Simulation summary

[PBE+D2] CuGaAsCl (I2_12_12_1, #24), (100) biaxial strain, ε = -2.4%: theoretical minimum vertical band gap = 0.422 eV
[HSE06@PBE] Ba2Ta2O7 (Imma): theoretical minimum vertical band gap = 5.023 eV
[DFT-PBEsol] T1-phase NaNbO3 (Cmcm), -4.5% biaxial strain in the (001) plane, other dimensions held: theoretical minimum vertical band gap = 1.868 eV; vs experimental value: unstrained NaNbO3 (Pbcm): smallest direct gap 4.45 eV (295 K, spectroscopic ellipsometry)
[GW (G0W0 from PBE)] CsKHCl (P4mm), +1.2% uniaxial strain along [001]: theoretical minimum vertical band gap = 5.595 eV
[PBE0@PBE] RbCa4AsO3 (P-6m2, #187): theoretical minimum vertical band gap = 3.137 eV
[rVV10] trigonal Se (P3121), +3% biaxial strain in the (0001) plane, other dimensions held: theoretical minimum vertical band gap = 0.777 eV; vs experimental value: unstrained Se (P3221): smallest direct gap 1.95 eV (at an unstated temperature)
[PBE0] Ge3Si5 (Amm2, #38): theoretical minimum vertical band gap = 1.891 eV
[HSE06@PBE] monoclinic caustic soda, under uniaxial strain of -3% in the [100] direction, other dimensions fixed: theoretical minimum vertical band gap = 4.709 eV
[HSE06@PBE] GaAlN2 (Cm, #8): theoretical minimum vertical band gap = 4.037 eV
[GW (G0W0 from PBE)] InAlO3 (P6_3/mmc, #194), under 3 GPa: theoretical minimum vertical band gap = 4.283 eV
[DFT-PBE] HfSnCl8 (P2, #3): theoretical minimum vertical band gap = 2.245 eV
[HSE06@PBE] vacancy-ordered double perovskite cesium hexachloroplatinate(IV), under uniaxial strain of +1% in the [111] direction, other dimensions fixed: theoretical minimum vertical band gap = 3.426 eV; vs experimental value: unstrained Cs2PtCl6 (Fm-3m): optical gap 2.16 eV (powder)